First-principles data

With GW (G0W0 from r²SCAN), we obtain for In2BaO4 (P2_1/m) a theoretical band gap of 4.09 eV. Experiment gives In2BaO4 (monoclinic, P21/c) a band gap of 2.8 eV (powder, diffuse reflectance). With r2SCAN, we obtain for Al4Au3Ba2Si (P-4m2) a volume-normalised absorption cross-section of a small spherical particle in water over 400–700 nm of 20 μm²/μm³ and a volume-normalised absorption cross-section of a small spherical particle in water over 700–1350 nm of 5.6 μm²/μm³. With r2SCAN, we obtain for ZnAuAg6Ba2 (C2/m) an unscreened intraband plasma energy of 3.52 eV, a smallest principal value of unscreened ħω_p of 2.36 eV, a position of the lowest plasmon resonance of 7.73 eV, a −Re(ε)/Im(ε) at a wavelength of 633 nm of 0.94, an absorptance averaged over the solar spectrum in the opaque limit of 33 % and a daylight transmission at 10 nm thickness of 41 %. With r2SCAN, we obtain for SnPt5Sc6 (P2/m) a density of states at the Fermi energy of 0.51 per eV per atom. With r2SCAN, we obtain for Rb2In2B2P4O18H2 (P-1) a band-gap shift per unit pressure of 81.4 meV/GPa, a theoretical slope of Eg versus the natural logarithm of volume of -4.90 eV, a theoretical derivative of the smallest direct gap with respect to ln V of -4.77 eV and a bulk modulus (K) of 60.1 GPa. With r2SCAN, we obtain for Zr11Y (P6/mmm) a bulk modulus of 83 GPa. Calculations on Sr3CaCu4O8 (Pmmm) with HSE06 yield a magnitude of the largest Cu magnetic moment within atomic spheres of 0.64 μ_B. With r2SCAN, we obtain for α-AgMgSb an Ag–Sb nearest-neighbor distance of 2.86 Å, a nearest-neighbour Ag–Ag distance of 2.87 Å and a Mg–Ag nearest-neighbor distance of 2.90 Å.